Crystal  Space group  System  Method  Remark  V/N [Å^3/atom]  lab value
RbPbIBr₂  Cmc2₁  -  HSE06  -  40  -
KInBr₃  R3  -  r2SCAN  -  37  -
Ga₅AlN₆  Pmm2  -  PET-OMat-S (machine-learned potential)  -  12  -
MgCdZn₄O₆  P3  -  SevenNet-l3i5 (machine-learned potential)  -  13  -
Cr₂Se₃  P3̄1c  -  r2SCAN  -  20  Cr2Se3 (R-3): volume = 19.49 Å³/atom (diffraction)
Pb₅CdSe₃Te₃  P3m1  (112̄0) in-plane biaxial strain of -3%  GFN1-xTB (tight binding)  -  27  -
Zr₅Tl  Cmmm  (010) in-plane biaxial strain of +2.4%  PET-OMAD-S (machine-learned potential)  -  22  -
TaNb₃As₄  P2₁/m  pressurized to 3 GPa  PBEsol  -  17  -
MoSi₄C₅  R3m  -  PBEsol  -  11  -
Zr₄SiC₅  R3m  -  r²SCAN+rVV10  -  15  -
TlFeSe₂  C2/m  -3% axial strain in the [010] direction  r2SCAN  not the ground state; doubtful  24  unstrained TlFeSe2 (C2/m): volume = 25.75 Å³/atom (diffraction)
Cd₂Si₂PAs₃  P1  P1 configuration, 58% heteroatomic pairs  PET-OMat-S (machine-learned potential)  -  24  -
WSn2S4Se2  P-1  C2/m order  rVV10  -  24  -
C2H8N4O3  P21/c  -  r²SCAN+D3(BJ)  -  8  volume = 8.65 Å³/atom (293 K, diffraction)
Nb₄GaC₂  R3̄m  +1% axial strain in the [112̄0] direction  PBEsol  -  14  -
InB₃N₄  Amm2  (010) in-plane biaxial strain of +1.5%  PET-OMAD-S (machine-learned potential)  -  10  -
InGaSbAs  Pmm2  -  PBEsol  -  28  -
TiSe  P6₃/mmc  -  MACE-MPA-0 (machine-learned potential)  -  17  volume = 17.06 Å³/atom (diffraction)
CuGeNS  R3m  -  PBEsol  -  20  -
GaSn  P6̄m2  -  LDA  -  22  -
Ag2AuSb4  C2/m  -  PBEsol  -  24  -
AuAsSe  P2₁/m  -  LDA  -  20  -
PdAg₂Se  Cmcm  (001) in-plane biaxial strain of -0.75%  PBEsol  -  18  -
NiTlTe  C2/m  -  HISS  -  25  -